| formula | symmetry | case | method | calculated band gap [eV] | experimental value |
|---|---|---|---|---|---|
| K₃Cu₂RhCl₉ | P3̄m1 | - | HSE06 | 0.29 | - |
| Y3CuSnS7 | P63 | - | GW (G0W0@r2SCAN) | 2.79 | - |
| BaFeAsF | P4/nmm | - | HSE06 | 1.58 | - |
| VTe | P4/nmm | - | HSE06 | 0.64 | - |
| CoSb₃ skutterudite | - | on the r2SCAN structure | G0W0@r2SCAN, plus r2SCAN's shift by spin-orbit coupling | 0.59 | band gap 0.2 eV (skutterudite, approximate value) |
| Sr2CuSi | Amm2 | - | r2SCAN | 0.00 | - |
| AgInTe2 | I-42d | on the r2SCAN+rVV10 structure | G0W0@PBE | 0.81 | band gap 1.0 eV |
| RuTe2 | Pa-3 | - | GW (G0W0@HSE06) | 0.71 | band gap 0.39 eV (single crystal, optical absorption) |
| AgZnInTe₃ | Cm | - | GW (G0W0@r2SCAN) | 1.21 | - |
| RbTl2U3S8 | R3m | - | HSE06 | 1.40 | - |
| CsAg₅Te₃ | P4₂/mnm | on the r2SCAN+rVV10 structure | G0W0@r2SCAN | 0.56 | - |
| Cu2ZnSiSe4 | Pmn21 | - | GW (G0W0@r2SCAN) | 1.77 | band gap 2.2 eV (wurtz-stannite, indirect, E parallel to c, extrapolated to 0 K) |